PET-MAD-S 1.6 (machine-learned potential) gives orthorhombic CsBrF2 in No. 58 a formation energy per atom of -1.98 eV/atom.
r2SCAN+SOC gives W6MoSn in Pm-3 (on the lattice of Nb6MoSn) (remark: doubtful) a mean density of states in a window of roughly ±0.2 eV centred on EF of 0.551 states/eV per atom.
HSE06 predicts that rock salt GaTe (+2.25% (001) biaxial strain) has a volume per atom of 25.7 Å^3/atom. In experiments on unstrained GaTe (C2/m), the volume is 29.94 Å³/atom (diffraction).
PET-MAD-S 1.6 (machine-learned potential) predicts that YZrPSe in R3m has a volume per atom of 21.5 Å^3/atom.